First-principles data

zinc-blende ZnS (F-43m) (+1% biaxial strain in the (111) plane) was studied in DFT (PBEsol), where its cell volume per atom equals 19.5 Å3/atom. As measured, unstrained ZnS (F-43m) has a volume of 19.84 Å³/atom (diffraction). Cu2Cd3P10 (R3m) (+1% uniaxial strain along [1-100], other dimensions held) was studied in DFT (PBE) (remark: doubtful), where its direction-averaged hole mass mh (harmonic mean) equals 0.471 m_e. Within r2SCAN meta-GGA, orthorhombic O6Pb2ScTa (Amm2) is found to have a transverse acoustic velocity vT in polycrystalline form of 2.462 km s⁻¹ and a θD from the mean sound velocity of 341.2 K. Within DFT (PBEsol), a two-dimensional (2D) nanosheet of S2Zr (+2% biaxial strain in its plane) is found to have an ionization energy of 6.51 eV.